TM run on rutile SnO2, biaxially strained by +2% in the (100) plane, cell otherwise fixed finished: calculated bandgap = 0.67 eV; vs lab value: unstrained SnO2 (P42/mnm): band gap 3.3 eV (powder, diffuse-reflectance absorption edge)
WC run on K1 Mg1 Sb1 (P6_3/mmc, hexagonal) finished: calculated bandgap = 1.04 eV
HISS+SOC run on B8 Cd1 Ta3 (P6/mmm, hexagonal) (remark: doubtful: the cell isn't fully relaxed) finished: calculated bandgap = 0.00 eV
DD-RSH-CAM run on Al1 Ga1 P1 Sb1 (Cc, monoclinic) finished: calculated bandgap = 1.73 eV
HSEsol run on C1 Ga1 Hf2 (P6_3/mmc, hexagonal) finished: calculated bandgap = 0.00 eV
r²SCAN run on Ag2 Fe1 In1 O4 (C2/m, monoclinic) finished: calculated bandgap = 0.90 eV
HSE run on Mo5 W2 Zr1 (I4/mmm, tetragonal) finished: calculated bandgap = 0.00 eV
rVV10 run on Ge1 Se1 Sn1 Te1 (P2_1/m, monoclinic) finished: calculated bandgap = 0.47 eV
GGA-PBEsol run on Al1 Ca2 N1 O2 (Cmc2_1, orthorhombic) finished: calculated bandgap = 2.37 eV
M11 run on HgPbSe2 (P-4m2) finished: calculated bandgap = 4.63 eV
DD-RSH-CAM run on Y4Te3Se2S2 (C2) finished: calculated bandgap = 2.33 eV
HSE run on Bi1 Br6 Cs1 Sr1 (P312, trigonal) finished: calculated bandgap = 4.48 eV
mBJ run on In2 Te5 (I4/m, tetragonal), -3% equibiaxial strain in (001) finished: calculated bandgap = 1.21 eV
optB86b-vdW run on Al2 Ni1 Ru2 Ti1 (Cmmm, orthorhombic), with the lattice vectors of TiRu2RhAl2 finished: calculated bandgap = 0.00 eV
r2SCAN50 run on Cd1 Mg1 S1 Te1 (P3m1, trigonal) finished: calculated bandgap = 3.87 eV
DD-r2SCANH run on Cs1 Mg2 P2 Rb1 (P4mm, tetragonal) finished: calculated bandgap = 2.69 eV
optB86b-vdW run on tetragonal PdO, uniaxial [001] strain of +3% finished: calculated bandgap = 0.00 eV; vs lab value: unstrained PdO (P42/mmc): band gap 0.8 eV
HSE run on Ag1 Cd1 Ge1 Na1 O4 (I-4, tetragonal), with the lattice vectors of NaAgCdPbO4 finished: calculated bandgap = 1.99 eV
evGW0@r2SCAN run on S1 Sb4 Se4 Te1 (P2/m, monoclinic) finished: calculated bandgap = 0.28 eV
PBE0 run on AuSnAs (R3m) finished: calculated bandgap = 1.84 eV
GGA-PBEsol run on SrAlSnH (P3m1) finished: calculated bandgap = 0.62 eV
ωB97X run on RbCdCl3 (P63/mmc), +0.75% biaxial strain in the (10-10) plane finished: calculated bandgap = 9.65 eV
HSE06+D3(BJ) run on Bi2 Te5 (C2/m, monoclinic) finished: calculated bandgap = 0.69 eV
HSE run on As2 Mg1 Sn2 (Cmc2_1, orthorhombic) finished: calculated bandgap = 0.00 eV